r2SCAN run on orthorhombic Sr3MnTiO7 (#63) finished: G-modulus = 95 GPa, Young's modulus = 237 GPa
r2SCAN run on tetragonal ZnBe3Te4 (#121) finished: G-modulus = 37 GPa, Young's modulus = 91 GPa
r2SCAN run on hafnon (HfSiO4) finished: G-modulus = 114 GPa, Young's modulus = 296 GPa [measured: Young's modulus = 297 GPa (powder, nanoindentation)]
r2SCAN+rVV10 run on rhombohedral MgAl2S4 (#166) finished: G-modulus = 24 GPa, Young's modulus = 60 GPa